Calculated properties

compound & space group & case & functional & calculated bandgap energy [eV] & observed \\
\hline
SbTeS & C2/m, monoclinic & - & TPSSh & 0.90 & - \\
NaCaLaBr6 & P3, trigonal & -0.75% biaxial strain in the (11-20) plane & DFT-r2SCAN & 3.64 & - \\
Al2Ga2AsSb3 & Pmm2, orthorhombic & - & DFT (LDA) & 0.15 & - \\
NiAs-type BaO & P63/mmc & - & DFT-HSE06 & 3.76 & BaO (Fm-3m): band gap 3.8 eV \\
Ag3BiS4 & C2/m & - & DFT-r2SCAN & 0.00 & - \\
TlCu2Bi & Pmmn, orthorhombic & - & DFT-HSE06 & 0.00 & - \\
In4NP3 & R3m, rhombohedral & +1% biaxial strain in the (0001) plane & BEEF-vdW & 0.00 & - \\
HfZrNiS4 & Cm, monoclinic & +2% biaxial strain in the (001) plane & HISS & 1.30 & - \\
Sc2HfO5 & C2/c, monoclinic & - & DFT-r2SCAN & 4.64 & - \\
Ti4Mo & I4/m, tetragonal & - & HSEsol & 0.00 & - \\
MoMnFeAl & P4mm, tetragonal & +3.6% biaxial strain in the (100) plane, other dimensions held & HSEsol & 0.00 & - \\
Al2PBi & I-42d, tetragonal & -1.5% uniaxial strain along [001] & DSH & 1.34 & - \\
CuAuIn4 & P4/mmm & - & DFT-PBEsol & 0.00 & - \\
ZrNbMoRu & F-43m, cubic & - & SCAN & 0.00 & - \\
HgO & P3221 & - & HSE06+D3(BJ) & 2.69 & HgO (Pnma): band gap 2.2 eV (at an unstated temperature) \\
InGaAl2N4 & P-42m, tetragonal & - & WC & 1.86 & - \\